{"formula": "simple cubic Bi", "xc": "PBEsol", "cell volume per atom [Å³/atom]": 33.4, "observed": "Bi (R-3m): volume = 35.07 Å³/atom (78 K, diffraction)"}